With r2SCAN meta-GGA, we obtain for TaNb (space group Fd-3m, cubic) a K0 of 189 GPa.
With r²SCAN+rVV10, we obtain for WMo2O8 (space group P-3m1, trigonal) an average DOS within approximately ±0.4 eV of the Fermi level of 0.269 states/eV per atom.
With PBEsol on HSE06 bands + spin-orbit coupling, we obtain for Mg2CdZnO4 (space group P4mm, tetragonal) (-1.5% biaxial strain in the (001) plane) an isotropically averaged electron mobility μe at 300 K of 127.6 cm²/Vs, a mean electron mobility in the plane of strain at 300 K of 145.1 cm²/Vs and a μe,⊥(300 K) along the strain-plane normal of 92.50 cm²/Vs.
With vdW-DF-C09, we obtain for alpha-tetraphosphorus pentasulfide (remark: doubtful: it includes the strain energy of another functional's geometry) a formation enthalpy of -0.30 eV/atom. Measurements on it find a formation enthalpy of -72.8 kcal/mol (298 K).
Calculations on TaNbN2 (space group P31m, trigonal) with DFT (PBEsol) yield a volume per atom of 11.2 Å3/atom.
Calculations on Sr2Ag3Al (space group Cm) with DFT (PBEsol) yield a calculated E_gap of 0.00 eV.
Calculations on Sc2PBi (space group P6_3/mmc, hexagonal) (at 2 GPa) with MACE-MPA-0 (machine-learned potential) yield a wavenumber of the lowest-lying optical phonon at the Brillouin zone centre (negative if imaginary) of 57.13 1/cm.
Calculations on Ba2IrO3 (space group Immm, orthorhombic) with vdW-DF-cx yield a formation enthalpy of -2.10 eV/atom.
Calculations on YZrLi2 (space group Fm-3m) with DFT (PBEsol) yield a volume per atom of 21.4 Å3/atom.
With DFT (PBEsol), we obtain for LuCu4In (space group F-43m) (+1.2% biaxial strain in the (001) plane) a volume per atom of 14.9 Å3/atom.
With HSE06 hybrid DFT, we obtain for TiGeSi (space group Imm2) an average DOS within approximately ±0.2 eV of the Fermi level of 0.348 states/eV per atom and an average electron speed at the Fermi level of 7.892 10⁵ m/s.
Calculations on In3Al2N2P3 (space group R3m, rhombohedral) (-1.2% uniaxial strain along [1-100]) with r2SCAN meta-GGA yield an a-axis lattice constant of 3.762 Å, a c of 46.55 Å, a ρ_calc of 4.496 g/cm^3, an average distance from each atom to its closest neighbor of 2.211 Å, a shortest center-to-vertex distance in the Al coordination polyhedron of 1.870 Å and a longest Al–X distance (X = first-shell neighbor) of 2.346 Å.
Calculations on rock-salt CaO (space group Fm-3m) (-2% biaxial strain in the (110) plane) with BLYP+D3 yield a volume per atom of 13.4 Å3/atom. Experimentally, unstrained CaO (Fm-3m) has a volume of 13.92 Å³/atom (300 K, diffraction).
With HSE06 hybrid DFT, we obtain for CsRbV2N4 (space group F-43m) a calculated E_gap of 1.31 eV.
Calculations on CrVO4-type indium vanadate (+2.25% shear strain between [010] and [001]) with r2SCAN meta-GGA yield a wavenumber of the lowest-lying optical phonon at the Brillouin zone centre (negative if imaginary) of 107.4 1/cm.
Calculations on HfTa3Nb2C3 (space group P3m1, trigonal) with AM05 (remark: doubtful) yield an average DOS within approximately ±0.2 eV of the Fermi level of 0.503 states/eV per atom.
Calculations on Mg7In (space group P-6m2) with BEEF-vdW yield a volume per atom of 23.1 Å3/atom.
With DFT (PBEsol), we obtain for Ba2Y2O5 (space group C2/m, monoclinic) (-1.5% uniaxial strain along [100]) a volume per atom of 16.8 Å3/atom.
Calculations on CdZn4O5 (space group R3m) with DFT (PBEsol) yield a volume per atom of 12.5 Å3/atom.
With SevenNet-l3i5 (machine-learned potential), we obtain for SrCa2LaNi (space group P4/mmm, tetragonal) (-2.25% biaxial strain in the (100) plane) a wavenumber of the lowest-lying optical phonon at the Brillouin zone centre (negative if imaginary) of -74.18 1/cm.
With rMS-RPBEl, we obtain for Al2TeSe (space group C2, monoclinic) an average DOS within approximately ±0.4 eV of the Fermi level of 0.387 states/eV per atom and an AlTe–AlSe mixing energy (Fm-3m endmembers as reference) of 13.96 meV atom⁻¹.
Calculations on BaHfSbP (space group Cm, monoclinic) with HSE06 hybrid DFT yield a formation enthalpy of -1.05 eV/atom.
With PET-OMAD-S+D3(BJ) (machine-learned potential), we obtain for AgHg2GaTe4 (space group I-42m) (+2.4% biaxial strain in the (001) plane) a wavenumber of the lowest-lying optical phonon at the Brillouin zone centre (negative if imaginary) of 13.55 1/cm.
Calculations on TiSi4TaC6 (space group P3m1, trigonal) (-1.2% biaxial strain in the (10-10) plane) with r2SCAN meta-GGA (remark: doubtful) yield an electron-phonon coupling strength λ of 0.737 and an electron mean free path λ (300 K) of 2.949 nm.